[DFT-r2SCAN] MgSnAsP in No. 24: bulk modulus = 58 GPa
[r2SCAN+rVV10] Sb2S5 in No. 4: bulk modulus = 11 GPa
[DFT-r2SCAN] In2S3 in No. 70: bulk modulus = 51 GPa [experiment: In2S3 (I41/amd): bulk modulus 57 GPa (powder, 300 K, synchrotron X-ray diffraction in a diamond anvil cell)]
[DFT-r2SCAN] MgZn2O3 in No. 36: bulk modulus = 141 GPa
[r2SCAN+rVV10] Rb3LiAg2Si3Te9 in No. 198: bulk modulus = 11 GPa
[r2SCAN+rVV10] CaNiCo2O6 in No. 162: bulk modulus = 137 GPa
[r2SCAN+U] MnMoO4 in No. 88: bulk modulus = 105 GPa
[DFT-PBEsol] Zr4Mo3Re3Tc2 in No. 187: bulk modulus = 234 GPa
[r2SCAN+U] NaBiFeNbO6 in No. 146: bulk modulus = 105 GPa
[r2SCAN+rVV10] CaGe3Te4 in R3m: bulk modulus = 33 GPa
[DFT-r2SCAN] KAuO2 in No. 47: bulk modulus = 57 GPa
[DFT-r2SCAN] ScTi4C4O in I4/mmm: bulk modulus = 235 GPa
[DFT-r2SCAN] OsPt7BeSi3 in R3m: bulk modulus = 231 GPa
[DFT-r2SCAN] CsInO2 in Pbca: bulk modulus = 48 GPa
[DFT-r2SCAN] Ca2Ni in No. 62: bulk modulus = 25 GPa
[DFT-r2SCAN] KBaTiNbO6 in No. 160: bulk modulus = 117 GPa